DFT results

Within PBEsol+DMFT, Cu<sub>2</sub>MnS<sub>3</sub>SeSi (Cm, No. 8) is found to have a calculated band gap of 2.0 eV.
BeO (Fm-3m) was studied in GW (G0W0 from PBE), where its calculated band gap equals 10.9 eV. When BeO (P63mc) is measured, the band gap is 10.6 eV.
CCl<sub>6</sub>Ga<sub>4</sub>O (R3m, No. 160) (under 1 GPa) was studied in DD-r2SCANH+SOC, where its calculated band gap equals 4.7 eV.
Within HSE06, HfCr6P4 (P-6m2) is found to have a calculated band gap of 0.0 eV.
Within SCAN, HfSi<sub>3</sub>Ti<sub>2</sub> (P-1, No. 2) is found to have a calculated band gap of 0.0 eV.
Al<sub>2</sub>BiInP<sub>2</sub> (Imm2, No. 44) (constrained to the InAl<sub>2</sub>P<sub>2</sub>Sb lattice) was studied in mTASK, where its calculated band gap equals 0.9 eV.
BiSbTi<sub>2</sub> (R-3m, No. 166) was studied in rSCAN, where its calculated band gap equals 0.0 eV.
Within r²SCAN, CrMo<sub>4</sub>Si<sub>3</sub> (I4/mcm, No. 140) ((100) in-plane biaxial strain of -1%) is found to have a calculated band gap of 0.0 eV.
Within PBEsol, As<sub>2</sub>SbSc<sub>4</sub>Se (P2/m, No. 10) ((001) in-plane biaxial strain of +2.4%) is found to have a calculated band gap of 0.0 eV.
BBrClI (P2<sub>1</sub>/m, No. 11) ((010) in-plane biaxial strain of -1%) was studied in evGW0@r2SCAN, where its calculated band gap equals 6.7 eV.
Within HSE06, Cr<sub>4</sub>TaTi (F-43m, No. 216) is found to have a calculated band gap of 0.0 eV.
Within sX-LDA, Sn2STe3 (P-3m1) is found to have a calculated band gap of 0.0 eV.
Se<sub>2</sub>W (Pa-3, No. 205) (under 8 GPa) was studied in HSE06, where its calculated band gap equals 0.0 eV. Experiment gives Se2W (2H, P63/mmc) at ambient pressure a band gap of 1.2 eV.
ordered Ba<sub>0.5</sub>Sr<sub>0.5</sub>AgO<sub>4</sub> (P1, No. 1) was studied in evGW0@PBEsol, where its calculated band gap equals 2.2 eV.
Within DD-r2SCANH, Ba<sub>2</sub>CaS<sub>3</sub> (P-3m1, No. 164) is found to have a calculated band gap of 3.7 eV.
Within HSE06+D3(BJ), H4Hg2N2BrCl (Pmm2) is found to have a calculated band gap of 3.5 eV.